BrSbSe (#156); HSE06+D3; a 4.016 Å; c-axis lattice parameter 6.498 Å; ρ 5.134 g/cm3; average distance from each atom to its closest neighbor 2.839 Å; average nearest-neighbor distance around Se (CN = 3) 2.765 Å [lab value: BrSbSe (Pnma): density 5.57 g/cm³ (298 K, X-ray)]
NaMoTl2F6 (Fm-3m), Pb substituting for Tl, 1 in 6; r2SCAN; a 8.617 Å; average nearest-neighbor distance at the 12-coordinate dopant site 3.034 Å; volume change per atom 0.546 %
Br6InRh (#5); HSE06+D3; a 6.590 Å; b 11.39 Å; c-axis lattice parameter 6.705 Å; ρ 4.848 g/cm3; average distance from each atom to its closest neighbor 2.505 Å; interaxial angle β in the conventional cell 108.4 degrees
4H-SZn, substitutional tin on the sulfur site (site 1 of 2), 1 in 16; r2SCAN; a 3.814 Å; c-axis lattice parameter 12.75 Å; average nearest-neighbor distance at the 4-coordinate dopant site 2.564 Å; volume change per atom 2.580 %
AuPt2Zn6 (#12); r2SCAN; a 8.553 Å; b 3.847 Å; c-axis lattice parameter 8.261 Å
Cu4GaY (#65); r2SCAN; a 5.046 Å; b 8.689 Å; c-axis lattice parameter 4.101 Å
2H-NbS2, substitutional ruthenium on the niobium site, 1 in 8; r2SCAN+D3(BJ); a 3.305 Å; c-axis lattice parameter 11.97 Å; average nearest-neighbor distance at the 6-coordinate dopant site 2.411 Å; volume change per atom -1.313 %
AuCl6Cs2Cu (#139); HSE06; a 7.440 Å; c-axis lattice parameter 11.06 Å; ρ 4.010 g/cm3; average distance from each atom to its closest neighbor 2.552 Å; average nearest-neighbor distance around Cs (CN = 12) 3.810 Å
Al3CoCu2 (#156); r2SCAN; a 2.720 Å; c-axis lattice parameter 12.20 Å
CeGe2Ni2 (#139); PBEsol; a 4.082 Å; c-axis lattice parameter 9.624 Å [lab value: a = 4.154, c = 9.851 Å (X-ray diffraction)]
1T-PtS2; r2SCAN+rVV10; a 3.548 Å; c-axis lattice parameter 5.210 Å [lab value: a = 3.537 Å (CdI2 type)]
ordered HfSe1.8Te0.2 (#156), substitutional chlorine on the selenium site (site 1 of 9), 1 in 27; r2SCAN+D3(BJ); a 3.761 Å; c-axis lattice parameter 31.39 Å; average nearest-neighbor distance at the 3-coordinate dopant site 2.712 Å; volume change per atom -0.471 %
GeMgO6Sn2 (#146), substitutional lead on the tin site (site 2 of 2), 1 in 8; r2SCAN; a 5.430 Å; c-axis lattice parameter 14.62 Å; average nearest-neighbor distance at the 6-coordinate dopant site 2.205 Å; volume change per atom 1.560 %
BaHfN2 (P4/nmm), Ta substituting for Hf, 1 in 8; r2SCAN; a 4.126 Å; c-axis lattice parameter 8.354 Å; average nearest-neighbor distance at the 5-coordinate dopant site 2.068 Å; volume change per atom -0.760 %
Cu4Y (#69); r2SCAN; a 4.493 Å; b 8.217 Å; c-axis lattice parameter 8.242 Å
Y3Zn2Ga (C2/m); r2SCAN; a 8.739 Å; b 5.035 Å; c-axis lattice parameter 6.192 Å; ρ 5.695 g/cm3; average distance from each atom to its closest neighbor 3.034 Å; average nearest-neighbor distance around Zn (CN = 14) 3.285 Å